First-principles data

LaAlGa2 [P-3m1] by PBEsol -> ρ 5.608 g/cc, average nearest-neighbor distance ⟨d_NN⟩ 2.669 Å, lattice parameter along the a axis 4.286 Å, lattice constant c 11.37 Å, first-shell ⟨d⟩ at the Ga site 2.541 Å
PtYP [P-6m2] by r2SCAN -> ρ 9.164 g/cc, average nearest-neighbor distance ⟨d_NN⟩ 2.604 Å, lattice parameter along the a axis 4.104 Å, lattice constant c 3.913 Å, Y-site bond length averaged over the 12 nearest neighbours 3.073 Å
Ba3SiSe3SO [Cm] by r2SCAN -> ρ 4.443 g/cc, average nearest-neighbor distance ⟨d_NN⟩ 2.379 Å, lattice parameter along the a axis 8.828 Å, b 9.646 Å, lattice constant c 6.417 Å, angle between the a and c axes of the conventional cell 97.31 degrees
CsAuZnTe2 [Cmme] by HSE06 -> ρ 6.008 g/cc, average nearest-neighbor distance ⟨d_NN⟩ 2.903 Å, lattice parameter along the a axis 6.786 Å, b 14.71 Å, lattice constant c 7.201 Å, mean Te–neighbor distance (3 nearest neighbors) 2.665 Å
Zn2BaSi2 [I4/mmm] by PBEsol -> ρ 5.459 g/cc, average nearest-neighbor distance ⟨d_NN⟩ 2.664 Å, lattice parameter along the a axis 4.443 Å, lattice constant c 9.995 Å, Zn-site bond length averaged over the 4 nearest neighbours 2.569 Å [measured: a = 4.5, c = 10.2 Å]
Sn2LiNa3O6 [P1] by r2SCAN -> ρ 4.064 g/cc, average nearest-neighbor distance ⟨d_NN⟩ 2.050 Å, lattice parameter along the a axis 5.725 Å, b 5.979 Å, lattice constant c 6.012 Å, mean Na–neighbor distance (5 nearest neighbors) 2.345 Å
Rb2P5N [Fmmm] by r2SCAN -> ρ 2.195 g/cc, average nearest-neighbor distance ⟨d_NN⟩ 2.215 Å, lattice parameter along the a axis 9.079 Å, b 10.60 Å, lattice constant c 10.69 Å, average distance from N to the nearest atom 1.570 Å
SnZnPb2Te4 [R-3m] by r2SCAN -> ρ 7.379 g/cc, average nearest-neighbor distance ⟨d_NN⟩ 3.105 Å, lattice parameter along the a axis 4.434 Å, lattice constant c 43.97 Å, Zn-site bond length averaged over the 6 nearest neighbours 2.968 Å
Mo3Nb2Ta [Cmmm] by r2SCAN -> ρ 10.87 g/cc, average nearest-neighbor distance ⟨d_NN⟩ 2.783 Å, lattice parameter along the a axis 4.553 Å, b 13.66 Å, lattice constant c 3.216 Å, Ta-site bond length averaged over the 8 nearest neighbours 2.789 Å
Mg7SrO8 [P3m1] by r2SCAN -> ρ 3.114 g/cc, average nearest-neighbor distance ⟨d_NN⟩ 1.991 Å, lattice parameter along the a axis 6.751 Å, lattice constant c 5.213 Å, Sr-site bond length averaged over the 4 nearest neighbours 2.311 Å
CaSc2O4 [P21/m] by r2SCAN -> ρ 3.528 g/cc, average nearest-neighbor distance ⟨d_NN⟩ 2.115 Å, lattice parameter along the a axis 6.091 Å, b 4.090 Å, lattice constant c 7.508 Å, angle between the a and c axes of the conventional cell 102.5 degrees [measured: CaSc2O4 (Pnma): density 3.89 g/cm³]
Al3BN4 [P-43m] by r2SCAN -> ρ 3.330 g/cc, average nearest-neighbor distance ⟨d_NN⟩ 1.739 Å, lattice parameter along the a axis 4.192 Å, Al-site bond length averaged over the 4 nearest neighbours 1.874 Å
Mg2CaNAs [P4/mmm] by r2SCAN -> ρ 3.454 g/cc, average nearest-neighbor distance ⟨d_NN⟩ 2.345 Å, lattice parameter along the a axis 4.234 Å, lattice constant c 4.762 Å, As-site bond length averaged over the 12 nearest neighbours 3.122 Å
Cu4SiGeTe6 [Cm] by r2SCAN -> ρ 5.867 g/cc, average nearest-neighbor distance ⟨d_NN⟩ 2.548 Å, lattice parameter along the a axis 7.290 Å, b 12.58 Å, lattice constant c 7.290 Å, angle between the a and c axes of the conventional cell 108.4 degrees
SrSF6 [C2] by PBEsol -> ρ 3.288 g/cc, Sr-site bond length averaged over the 10 nearest neighbours 2.692 Å
MnRu2As [Fm-3m] by r2SCAN -> ρ 10.23 g/cc, average nearest-neighbor distance ⟨d_NN⟩ 2.597 Å, lattice parameter along the a axis 5.997 Å, As-site bond length averaged over the 8 nearest neighbours 2.597 Å
V5Ti [P-3m1] by r2SCAN -> ρ 6.048 g/cc, average nearest-neighbor distance ⟨d_NN⟩ 2.578 Å, lattice parameter along the a axis 4.232 Å, lattice constant c 5.356 Å, Ti-site bond length averaged over the 8 nearest neighbours 2.653 Å
Al6P2As3Sb [Pmm2] by r2SCAN -> ρ 3.426 g/cc, average nearest-neighbor distance ⟨d_NN⟩ 2.429 Å, lattice parameter along the a axis 4.025 Å, b 12.10 Å, lattice constant c 5.674 Å, Al-site bond length averaged over the 4 nearest neighbours 2.467 Å
YAg2KCl6 [R-3] by r2SCAN -> ρ 3.083 g/cc, average nearest-neighbor distance ⟨d_NN⟩ 2.716 Å, lattice parameter along the a axis 6.824 Å, lattice constant c 22.30 Å, Y-site bond length averaged over the 6 nearest neighbours 2.653 Å
Mg3Ni2Rh [P4/mmm] by r2SCAN -> ρ 5.770 g/cc, average nearest-neighbor distance ⟨d_NN⟩ 2.627 Å, lattice parameter along the a axis 3.067 Å, lattice constant c 8.972 Å, Mg-site bond length averaged over the 14 nearest neighbours 2.809 Å
WPt2S6 [C2/m] by r2SCAN+rVV10 -> ρ 7.148 g/cc, average nearest-neighbor distance ⟨d_NN⟩ 2.392 Å, lattice parameter along the a axis 11.49 Å, b 3.462 Å, lattice constant c 9.877 Å, angle between the a and c axes of the conventional cell 115.0 degrees
CdLiSeCl [R3m] by r2SCAN -> ρ 3.730 g/cc, average nearest-neighbor distance ⟨d_NN⟩ 2.549 Å, lattice parameter along the a axis 4.245 Å, Cd-site bond length averaged over the 4 nearest neighbours 2.607 Å
HfAg2Cl2Br4 [C2/m] by r2SCAN -> ρ 5.005 g/cc, average nearest-neighbor distance ⟨d_NN⟩ 2.557 Å, lattice parameter along the a axis 11.71 Å, b 7.477 Å, lattice constant c 6.699 Å, angle between the a and c axes of the conventional cell 117.4 degrees
CuGeSiP3 [Cm] by r2SCAN -> ρ 3.854 g/cc, average nearest-neighbor distance ⟨d_NN⟩ 2.249 Å, lattice parameter along the a axis 12.36 Å, b 3.731 Å, lattice constant c 5.319 Å, angle between the a and c axes of the conventional cell 115.4 degrees